First-principles data

galena (lead monosulfide) (Fm-3m); revPBE+D3 (remark: of the electrons alone, at long wavelengths); index of refraction (n): 4.08; n_max − n_min: 0.000 [measured: refractive index = 4.24 (at 1900 nm)]
rock-salt silver monochloride; DFT (LDA); K0: 70 GPa [measured: bulk modulus = 44.1 GPa (298 K, adiabatic)]
B1 lanthanum monophosphide; rVV10; E_f: -1.6 eV per atom [measured: formation enthalpy = -72.2 kcal/mol (NaCl type)]
HT-lithium cobalt dioxide, cell and ions relaxed in r2SCAN+U; DD-r²SCANH; theoretical Eg: 4.4 eV
stage-1 rubidium graphite; PBE+D3; lattice parameter a: 4.961 Å; b-axis lattice constant: 8.593 Å; lattice constant c: 22.456 Å [measured: a = 4.94, c = 22.73 Å (KC8 type, on the paper's own axes)]
Rb4Ge(P2Se6)2 (Pca21); LAK; mean atomic volume: 32 Å^3/atom [measured: volume = 30.18 Å³/atom (293 K, diffraction)]
phenacite-type dilithium tungstate; DFT (r2SCAN); theoretical Eg: 5.6 eV [measured: optical gap = 4.1 eV (direct-transition Tauc fit, Kubelka-Munk Tauc plot)]
orthorhombic strontium hafnium oxide (Pnma); r²SCAN0; lattice parameter a: 5.775 Å; b-axis lattice constant: 8.136 Å; lattice constant c: 5.747 Å [measured: a = 4.069 Å (perovskite, pseudocubic one-formula cell, on the paper's own axes)]
AgI2O8V (Pccn), r2SCAN-optimized structure; G0W0 from r²SCAN; theoretical Eg: 3.1 eV
orthoferrite samarium ferrite; DFT (PBE) (remark: 4f moments left out); spin magnetic moment of Fe: 3.55 μ_B [measured: ordered moment = 3.692 μB (single crystal, for Fe, single-crystal neutron diffraction at 300 K)]
CaCl2-type calcium dibromide; B3LYP; lattice parameter a: 6.910 Å; b-axis lattice constant: 6.934 Å; lattice constant c: 4.427 Å [measured: a = 6.584, b = 6.871, c = 4.342 Å (diffraction, on the paper's own axes)]
delta-dierbium trisulfide; vdW-DF-cx; E_f: -2.2 eV per atom
β-pyrochlore CsO6Os2; vdW-DF-cx; lattice parameter a: 10.163 Å [measured: a = 10.148 Å (beta-pyrochlore, cubic, 300 K, powder XRD)]
YCl3 (C2/m); r²SCANh; E_f: -2.7 eV per atom [measured: formation enthalpy = -234.8 kcal/mol (298 K, solution calorimetry)]
rock-salt hafnium(IV) carbide (Fm-3m); B3LYP; elastic stiffness constant C33: 489 GPa; elastic stiffness constant C44: 192 GPa; elastic stiffness constant C66: 192 GPa [measured: C44 = 180 GPa]
elpasolite caesium sodium bismuth chloride; BLYP; E_f: -1.7 eV per atom
tongbaite (trichromium dicarbide); r²SCAN+rVV10; cohesive energy per atom: 5.37 eV per atom [measured: cohesive energy = 5.59 eV per atom (from measured formation heat and elemental cohesive energies)]
scheelite-type SrMoO4 (I41/a); AM05; theoretical direct band gap: 3.76 eV
B1 calcium monosulfide, r2SCAN-optimized structure; r²SCAN with independent particles and G0W0's gap, where absorption reaches 1 per μm (remark: by direct transitions alone, 0.90 eV above the indirect gap); theoretical Eg (optical): 5.35 eV [measured: band gap = 4.4 eV]
chromium tetraphosphide (CrP4) (C2/c); revTPSS; E_f: -0.3 eV per atom
cubic Cs2F6KMn; DFT (r2SCAN); E_f: -3.0 eV per atom
hexagonal CrH (P63/mmc); vdW-DF3-opt2; K0: 258 GPa [measured: bulk modulus = 248 GPa (298 K, DAC XRD compression)]
I6Pb5S2 (C2/m); BLYP (remark: it relaxed far from the starting structure); mean atomic volume: 46 Å^3/atom [measured: volume = 35.26 Å³/atom (diffraction)]
pyrite ferrous disulfide (Pa-3), r2SCAN-optimized structure; r²SCANh; theoretical direct band gap: 1.84 eV
chalcopyrite copper indium ditelluride; DFT (r2SCAN); vL: 3.63 km/s; transverse elastic wave velocity: 1.92 km/s; Debye temperature (ΘD): 203 K [measured: longitudinal speed of sound = 3.52 km/s (at room temperature, by ultrasonic pulse-echo, on a polycrystal), transverse speed of sound = 1.853 km/s (polycrystal, 295 K, ultrasonic pulse-echo), Debye temperature = 195 K (calorimetric, specific heat)]
Fe4P12Pr (Im-3); AM05; isotropic modulus of rigidity: 127 GPa; effective isotropic Young modulus Y: 308 GPa; orientation-averaged Poisson's ratio: 0.210; elastic stiffness constant C11: 359 GPa; elastic stiffness constant C12: 85.2 GPa; elastic stiffness constant C13: 85.2 GPa
terbium scandate (TbScO3) (Pnma), r2SCAN-optimized structure; r²SCAN0 (remark: 4f levels left out); theoretical Eg: 7.5 eV [measured: TbScO3 (Pnma): optical gap = 5.61 eV (extrapolated as a direct edge, at an unstated temperature, by spectroscopic ellipsometry, on a film)]
Cs2Hg3S4 (Ibam), geometry from r2SCAN plus rVV10 nonlocal correlation; G0W0 and the Bethe-Salpeter equation, for the lowest exciton, which may be dark or indirect; theoretical Eg (optical): 3.09 eV [measured: optical gap = 2.8 eV (roughly, at an unstated temperature)]
rhombohedral chromic bromide; DFT (PBE); mean atomic volume: 32 Å^3/atom [measured: volume = 25.74 Å³/atom (diffraction)]
rock-salt lanthanum monosulphide (Fm-3m); vdW-DF-cx (remark: the same as without the splitting, since it is a metal in vdW-DF-cx); maximum phonon frequency at Γ with the non-analytical term correction: 270 1/cm
ferberite (ferrous tungstate) (P2/c); HSEsol (remark: in its own antiferromagnetic order); net spin moment: 0.0 μB/atom
CsCdAuS2 (Cmme); optB86b-vdW; E_f: -0.8 eV per atom